Computed values

With HSE12s, we obtain for BeCdSe2 (#8) (at the lattice parameters of MgBeSe2) a calculated smallest valence-to-conduction band gap at the same k-point of 2.756 eV.
With DFT-r2SCAN, we obtain for NdCsO2 (#166) (pressure: 4 GPa) a cell volume per atom of 19.1 Å3/atom. Measurements on NdCsO2 (P63/mmc) at ambient pressure find a volume of 20.03 Å³/atom (diffraction).